Calculated properties

crystal, space group, method, remark, ΔE_f [eV atom⁻¹], measured
Nb3WMo2, Cm, r2SCAN, -, -0.1, -
ordered Zr₀.₅Ti₀.₅Ge₀.₅Si₁.₅, C2, MACE-MPA-0 (machine-learned potential), -, -0.5, -
CaZnSn, Pnma, PBEsol, -, -0.5, -
PbF₃, Fm3̄m, PBEsol, -, -2.1, -
hafnium silicate, I4₁/amd, PBEsol, -, -3.3, "formation enthalpy -2050 kJ/mol (powder, 298 K, drop solution calorimetry)"
SrRuFeGe₂, I4̄m2, HSE06, doubtful, -0.4, -
Ru7CuAl6, P4/mmm, PBEsol, -, -0.5, -
Pt₂B, Fddd, r2SCAN+SOC, doubtful: it includes the strain energy of another functional's geometry, -0.2, -
VPd₂Zn, P4/mmm, SevenNet-l3i5 (machine-learned potential), -, -0.4, -
CaLaZnIn, F-43m, PBEsol, -, -0.4, -
silicon monotelluride, Cmc2₁, rev-vdW-DF2, -, 0.0, -
corundum-type In2O3, R-3c, PBEsol+D3(BJ), doubtful: it includes the strain energy of another functional's geometry, -1.7, "formation enthalpy -925.92 kJ/mol, or -1.9193 eV/atom (α, 298 K)"
Ti4N4SO, Cm, LDA, doubtful: it includes the strain energy of another functional's geometry, -1.8, -
TiMnFePt, F4̄3m, AM05, doubtful: it includes the strain energy of another functional's geometry, -0.3, -
ordered HgSe₀.₆Te₀.₄, Imm2, PET-OMAD-S+D3(BJ) (machine-learned potential), -, -0.1, -
ZrPd₂Cu, I4/mmm, HSE06, doubtful: it includes the strain energy of another functional's geometry, -0.7, -
Ba₂CdSb₂, Cmc2₁, PBEsol, -, -0.9, -
ordered PdIn₀.₅Ga₀.₅, P6₃/mmc, r2SCAN, -, -0.6, -
CaAg₂SiSe₄, I222, BLYP, doubtful: it includes the strain energy of another functional's geometry, -0.7, -
Ru₂IrSi₃, P4/mmm, r2SCAN+SOC, -, -0.5, -
Ti₅W, Cmmm, LDA, -, 0.0, -
K₃Pb₂Cl₈, P1̄, PET-MAD-S 1.6 (machine-learned potential), -, -1.7, -
orthorhombic dicobalt silicide, -, LDA, doubtful: it includes the strain energy of another functional's geometry, -0.6, "formation enthalpy -27.6 kcal/mol (298 K, listed as formation energy)"
Ti₃VC₂N₂, C2/m, PBEsol, -, -1.3, -
ordered K₀.₅Rb₁.₅TeBr₄I₂, Pm, PET-OMAD-S+D3(BJ) (machine-learned potential), -, -1.2, -
Ag₂GaBS₄, I4̄, r2SCAN+rVV10, -, -0.5, -
ZnAlGaSe₂S₂, P222, SevenNet-l3i5 (machine-learned potential), -, -0.8, -
Ti₆C₃N₂, C2/m, r2SCAN, -, -1.4, -
BaMgPt₂In, I4̄m2, HSE06, -, -0.8, -
Mg₂SbPO₆, Cmcm, rSCAN, doubtful: it includes the strain energy of another functional's geometry, -2.6, -
YAgSe₂, P2/m, PBEsol, -, -1.2, -
Zr₃PtNi₂Zn₃, P6̄2m, SevenNet-0 (machine-learned potential), -, -0.6, -